DFT (PBEsol) gives GaIn2Hf (space group I-4m2, No. 119) a c13 of 54.99 GPa, a c33 of 158.9 GPa, a c44 of 49.99 GPa, a Poisson's ratio (Hill) of 0.276, a longitudinal sound velocity vl (polycrystalline) of 4.002 km s⁻¹ and a transverse sound velocity vt of the polycrystalline aggregate of 2.225 km s⁻¹.

DFT-LDA gives Ag3Pt (space group Pm-3m, No. 221) a mean Fermi velocity ⟨vF⟩ of 8.105 10⁵ m/s.

r²SCAN+D3(BJ) predicts that ordered Hf0.5Zr0.5S2 (space group P2/m, No. 10) (-2.4% biaxial strain parallel to (001)) has a strain energy of 8.865 meV/atom and a mean biaxial stress (tension positive) of -2.680 GPa.

PET-OMat-S (machine-learned potential) predicts that ThRb2Cl4IBr (space group Cm, No. 8) (remark: without LO-TO splitting) has a highest-frequency Γ mode without LO–TO splitting of 280 1/cm.

PET-OMAD-S (machine-learned potential) predicts that ordered CdSe0.4Te0.6 (space group I-4m2, No. 119) has a lattice thermal conductivity at 300 K, averaged over x, y and z of 3.716 W/m·K, a 300 K lattice thermal conductivity (LTC) transverse to the c axis of 4.052 W/m·K and an average κL at 300 K (isotopically pure) of 3.758 W/m·K.

HISS+SOC gives ordered PbGe0.25Sn0.75 (space group Amm2, No. 38) a theoretical E_gap of 0.00 eV.

PET-OMAD-S (machine-learned potential) predicts that PtSrSi3 (space group I4mm, No. 107) (remark: without LO-TO splitting) has a highest-frequency Γ mode without LO–TO splitting of 378 1/cm.

HISS+SOC predicts that ZrPd2Au (space group I4/mmm) (at 20 GPa) has an electronic DOS in a window of about ±0.2 eV centered on the Fermi energy of 0.247 states/eV per atom and a mean Fermi velocity ⟨vF⟩ of 7.477 10⁵ m/s.

r2SCAN meta-GGA gives GaAcSrO4 (space group I4mm, No. 107) a me* of 0.55 mₑ.

DFT (PBEsol) predicts that FeB2 (space group Pnma, No. 62) (at p = 10 GPa) has a volume per atom of 6.8 Å³/atom. Experimentally, FeB2 (P6/mmm) at ambient pressure has a volume of 8.12 Å³/atom (diffraction).

MACE-MPA-0 (machine-learned potential) gives Mg2GeS4 (space group I-42m, No. 121) a ΔEf of -0.95 eV atom⁻¹.

r2SCAN meta-GGA gives Co9Al2Ga (space group Immm) a mixing energy relative to Co3Al and Co3Ga in the Fm-3m structure of -1.128 meV/atom, a Poisson's ratio (Hill) of 0.287, a longitudinal sound velocity vl (polycrystalline) of 6.207 km s⁻¹, a transverse sound velocity vt of the polycrystalline aggregate of 3.392 km s⁻¹ and a θD^el of 501.0 K.

MS2 predicts that hexagonal GaTe (space group P63/mmc) (+5.4% shear strain between [11-20] and [1-100]) has a theoretical E_gap of 0.28 eV. Experiment gives GaTe (P63/mmc) a smallest direct gap of 1.45 eV (film, optical transmission).

r2SCAN meta-GGA gives ordered Hf0.5Zr1.5TaN3 (space group P-6m2, No. 187) (constrained to the HfTa2Nb3N6 lattice) an electronic DOS in a window of about ±0.4 eV centered on the Fermi energy of 0.340 states/eV per atom.

r2SCAN meta-GGA predicts that BaHfN2O8 (space group C2/m) has a volume per atom of 13.0 Å³/atom.

HSE06 hybrid DFT predicts that Th3P4-type Hf3N4 (+3% [110] uniaxial strain, lateral dimensions fixed) has a theoretical smallest valence-to-conduction band gap at the same k-point of 1.934 eV, a strain energy of 9.465 meV/atom and a uniaxial stress (tension positive) of 8.097 GPa. In the lab, unstrained Hf3N4 (cubic (c-Hf3N4), I-43d) shows a band gap of 1.8 eV.